Within r2SCAN, HfInB in C2/m, No. 12 is found to have a V/N of 16.2 Å3/atom. magnesium boron nitride in P4/mmm, No. 123 was studied in r2SCAN, where its V/N equals 10.6 Å3/atom. In the lab, Mg3BN3 (P63/mmc) shows a volume of 12.46 Å³/atom (diffraction). Within r2SCAN+rVV10, YAcSe3 in Cmcm, No. 63 is found to have a V/N of 28.7 Å3/atom. Within r2SCAN+rVV10, LiYS2 in C2/m, No. 12 is found to have a V/N of 20.2 Å3/atom. Within r2SCAN, Eu2B2O5 in P-1 is found to have a V/N of 13.8 Å3/atom. Within r2SCAN, KLaBi2O5 in Pnma is found to have a V/N of 19.0 Å3/atom. Within r2SCAN, tantalum oxyphosphate in Pnma, No. 62 is found to have a V/N of 12.7 Å3/atom. Experimentally, TaO(PO4) (P21/c) has a volume of 14.08 Å³/atom (diffraction). Within r2SCAN, calcium ferrite-type MgAl2O4 in Pnma is found to have a V/N of 8.6 Å3/atom. When MgAl2O4 (Fd-3m) is measured, the volume is 9.42 Å³/atom (diffraction).